formula; symmetry; method; result; measured
RbAuI₃; C2/m, No. 12; r2SCAN+D4; "length of lattice vector a 13.421 Å; lattice constant b 7.948 Å; c lattice constant 8.703 Å; crystallographic angle β 118.43 degrees"; a = 13.447, b = 7.873, c = 8.767 Å (single crystal, 200 K, single-crystal X-ray diffraction, on the paper's own axes)
V4O7; P-1; r2SCAN+D4; "length of lattice vector a 5.530 Å; lattice constant b 6.751 Å; c lattice constant 6.953 Å; lattice angle α 64.42 degrees; crystallographic angle β 70.32 degrees; unit-cell parameter γ 75.20 degrees"; a = 5.504 Å (four-circle X-ray diffraction, on the paper's own axes)
Ni3Sn-type LaAl₃; P6₃/mmc, No. 194; DFT (PBE); "length of lattice vector a 6.689 Å; c lattice constant 4.623 Å"; a = 6.667, c = 4.616 Å (Ni3Sn type, X-ray powder diffraction)
YbB6; Pm-3m; rVV10; length of lattice vector a 4.119 Å; a = 4.147 Å (single crystal, nominal composition, not analysed)
HoN; Fm-3m; B3LYP; length of lattice vector a 4.895 Å; a = 4.877 Å (NaCl type)
Sm₂Ti₂O₅S₂; I4/mmm, No. 139; vdW-DF2; "length of lattice vector a 3.885 Å; c lattice constant 23.908 Å"; a = 3.819, c = 22.964 Å (diffraction)
pyrite-type RhSe2; Pa-3; B3LYP; length of lattice vector a 6.150 Å; a = 6.002 Å (pyrite)
cubic TiBr₄; -; vdW-DF3-opt2; length of lattice vector a 11.025 Å; a = 11.272 Å (cubic)
pseudo-hollandite TlCr₅Se₈; -; RPBE; "length of lattice vector a 19.386 Å; lattice constant b 3.728 Å; c lattice constant 9.210 Å; crystallographic angle β 106.19 degrees"; a = 18.699, b = 3.594, c = 8.942 Å (diffraction, on the paper's own axes)
KGaSnSe₄; I222, No. 23; r2SCAN+D4; "length of lattice vector a 6.440 Å; lattice constant b 8.205 Å; c lattice constant 8.202 Å"; -
Ruddlesden-Popper Ba₂ZrS₄; -; revPBE; "length of lattice vector a 5.033 Å; c lattice constant 15.932 Å"; a = 4.854, c = 15.911 Å (single crystal, 100 K, single-crystal X-ray diffraction)
AgAsSe₂; R3̄m, No. 166; vdW-DF2; "length of lattice vector a 4.078 Å; c lattice constant 20.603 Å"; a = 3.915, c = 20.376 Å (diffraction)